DFT results

formula  space group  method  volume [Å³/atom]  lab value
Ga2Te2S  Imm2, #44  r²SCAN+rVV10  28  -
2H-cesium nickel fluoride  -  r²SCAN+U  18  volume = 17.60 Å³/atom (diffraction)